Calculations on Lu2Zn17 (R-3m, no. 166) with WC (remark: doubtful: it includes the strain energy of another functional's geometry) yield a formation energy of -0.19 eV atom⁻¹.
With PET-OMat-S+D3(BJ) (machine-learned potential), we obtain for LiSbSe2 (I41/amd) a formation energy of -0.67 eV atom⁻¹.
Calculations on SnSi2 (Cm, no. 8) with DFT (PBEsol) yield a formation energy of 0.12 eV atom⁻¹.
Calculations on hafnium titanate (HfTiO4) (P2_1/m, no. 11) with DFT (PBE) yield a formation energy of -3.25 eV atom⁻¹. As measured, HfTiO4 (orthorhombic alpha-PbO2 type, disordered, Pbcn) has a formation enthalpy of -2034 kJ/mol (powder, 298 K, oxide-melt solution calorimetry with tabulated oxide enthalpies).
With PET-OMat-S (machine-learned potential), we obtain for CdMnTe2 (I-42d, no. 122) (remark: not the ground state) a formation energy of -0.29 eV atom⁻¹.
With PET-MAD-S 1.6 (machine-learned potential), we obtain for TiVGe2Si2 (F222, no. 22) a formation energy of -0.35 eV atom⁻¹.
With DFT (PBEsol), we obtain for La3RuAl2O9 (P4/mmm, no. 123) (remark: doubtful: it includes the strain energy of another functional's geometry) a formation energy of -3.05 eV atom⁻¹.
Calculations on rhombohedral perovskite lanthanum gallium oxide (started as R3c) with DFT (PBE) yield a formation energy of -2.64 eV atom⁻¹.